First-principles data

DFT (PBE) gives tetragonal LaPt₂Si₂ [P4/nmm, No. 129] a volume of 18.6 Å³ per atom.
PET-OMat-S (machine-learned potential) gives TaNb5As3P3 [Cm] a bulk modulus of 176 GPa.
GW (G₀W₀@PBE) predicts that MgZn3O4 [Pm] (+2.25% shear strain between [001] and [100]) has a calculated band gap of 2.80 eV. Measurements on Mg0.25Zn0.75O (alloy, wurtzite, P63mc) find a band gap of 3.8 eV (film, 300 K, optical absorption).
DFT (LDA) gives trigonal GeBi₃SbTe₇ [P3m1, No. 156] (remark: doubtful: the gap is so narrow that the bands may be inverted) a hole mass (harmonic mean over directions) of 0.076 m_e.
DFT (PBEsol) predicts that tetragonal CaZrO₃ [P4mm, No. 99] (cell parameters taken from PbZrO₃) has a mean electron effective mass of 0.64 electron masses.
DFT (PBE) predicts that zinc-blende GaAs (biaxial ε_∥ = -1%, (110) plane) (remark: doubtful: the gap is so narrow that the bands may be inverted) has a hole mass (harmonic mean over directions) of 0.041 m_e. Experimentally, unstrained GaAs (zinc blende, F-43m) has a hole mass of 0.5 m_e.
DFT (r2SCAN) gives tetragonal Li₂Ga₅ [P4/mbm, No. 127] (remark: doubtful: the k-mesh, or the interpolation on it, may be too coarse) a density of states within about 0.4 eV of the Fermi level of 0.305 states/eV per atom.
DFT (PBE) gives rhombohedral Hf₅C₂N₃ [R3̄m, No. 166] (biaxial ε_∥ = -1.5%, (0001) plane) a lattice constant a of 3.194 Å, a lattice constant c of 40.02 Å, a density of 13.50 g/cm³, a mean distance to the nearest neighbour of 2.261 Å, a shortest distance from N to its first shell of neighbours of 2.249 Å and a longest distance from N to its first shell of neighbours of 2.311 Å.
CHGNet 0.3.0+D3(BJ) (machine-learned potential) gives monoclinic K₆Si₂O₇ [P2₁/c, No. 14] (biaxial ε_∥ = +1.5%, (100) plane) an energy relative to the unstrained cell of 1.601 meV/atom and a mean in-plane stress, positive in tension of 0.988 GPa.
DFT (PBEsol) predicts that 39R-SiC (biaxial ε_∥ = +1.5%, (0001) plane) has a calculated band gap of 1.65 eV. Experimentally, unstrained SiC (phase not stated) has a band gap of 3.0 eV (298 K).
DFT (PBEsol) gives tetragonal AlTaO₄ [I4̄m2, No. 119] a calculated smallest direct gap of 2.502 eV.
DFT (LDA) gives orthorhombic SnPb₃S₄ [Cmmm, No. 65] a lowest optical phonon at the zone centre (negative if imaginary) of 46.55 cm⁻¹.
SevenNet-l3i5 (machine-learned potential) predicts that Cd2SnO4 [Pbam] has a formation energy of -1.32 eV per atom.
GLLB-SC predicts that TiMoN2O2 [C2/m] has a calculated smallest direct gap of 2.995 eV.
DFT (r2SCAN) predicts that monoclinic ordered CdSnAs₀.₅P₁.₅ [Pc, No. 7] has a formation energy of -0.15 eV per atom.
DFT (LDA) gives rock-salt ZrN [Fm3̄m, No. 225] an elastic constant C44 of 127.6 GPa, a Poisson's ratio (Hill average) of 0.252, a longitudinal speed of sound in a polycrystal of 8.236 km/s, a transverse speed of sound in a polycrystal of 4.746 km/s and an elastic Debye temperature of 692.6 K. Experiment gives ZrN (Fm-3m) a C44 of 138 GPa (295 K, neutron scattering), a Poisson's ratio of 0.26 and a Debye temperature of 515 K (B1, calorimetric, computed per mole of metal atoms, not per mole of all atoms, low-temperature specific heat).